Simulation summary

CsNbHg₆P₁₃ (P3̄) was studied in r2SCAN+rVV10, where its magnetic moment equals 0.00 μB per atom.

Fe₂MnSi (P4₂/mmc) was studied in r²SCAN, where its magnetic moment equals 1.80 μB per atom. Measurements on Fe2MnSi (Fm-3m) find a saturation moment per atom of 0.4625 μB (2 K, spontaneous magnetization).

MnV₂O₃ (Cmcm) was studied in r²SCAN, where its magnetic moment equals 0.00 μB per atom.

Within HSEsol, anti-Ruddlesden–Popper Ba₄As₂O is found to have a magnetic moment of 0.00 μB per atom.

Zr₆O₂N₅ (R3̄m) was studied in r²SCAN, where its magnetic moment equals 0.00 μB per atom.

Within r2SCAN+rVV10, TaOBr₃ (tantalum oxytribromide) (P4₂/mnm) is found to have a magnetic moment of 0.00 μB per atom.

Within r2SCAN+rVV10, InGa₃(BO₃)₄ (P2₁/c) is found to have a magnetic moment of 0.00 μB per atom.

Within r2SCAN+U, Sr12Fe14O33 (I-4) is found to have a magnetic moment of 0.17 μB per atom.

Within r²SCAN, Y4Rh2N (Fd-3m) is found to have a magnetic moment of 0.00 μB per atom.

MgSc₄N₄ (I4/m) was studied in r²SCAN, where its magnetic moment equals 0.00 μB per atom.

Within r2SCAN+rVV10, antifluorite K2O (Fm-3m) is found to have a magnetic moment of 0.00 μB per atom.

Within r²SCAN, Ga₂HfSe₄ (R3m) is found to have a magnetic moment of 0.00 μB per atom.

Within r²SCAN, GdZr₆TaO₁₆ (I4̄m2) (remark: the magnetic order is undecided) is found to have a magnetic moment of 0.29 μB per atom.

Within r2SCAN+rVV10, LiMoO₃ (P1̄) is found to have a magnetic moment of 0.00 μB per atom.

CsPd₂Si₂ (I4/mmm) was studied in r²SCAN, where its magnetic moment equals 0.00 μB per atom.

K₈Tl₃Nb₂O₆F₉ (I4/mmm) was studied in r²SCAN, where its magnetic moment equals 0.00 μB per atom.

Within r2SCAN+rVV10, K₃CuTe₂ (R3̄c) is found to have a magnetic moment of 0.00 μB per atom.

Within r2SCAN+U, Bi₂ThO₅ (C2/m) is found to have a magnetic moment of 0.00 μB per atom.

Ca₃C₁₆I₂ (R3̄m) was studied in r2SCAN+rVV10, where its magnetic moment equals 0.00 μB per atom.

SrAg₂SiSe₄ (I222) was studied in r2SCAN+rVV10, where its magnetic moment equals 0.00 μB per atom.

CaY₆ThON₇ (P4/mmm) was studied in r2SCAN+rVV10, where its magnetic moment equals 0.00 μB per atom.

Within r²SCAN, ZrOsIrAl (F4̄3m) is found to have a magnetic moment of 0.00 μB per atom.

Within r2SCAN+rVV10, laurionite-type barium hydroxide iodide is found to have a magnetic moment of 0.00 μB per atom.

Within r²SCAN, KNb₁₂C₈Se₈ (P6₃/mmc) is found to have a magnetic moment of 0.00 μB per atom.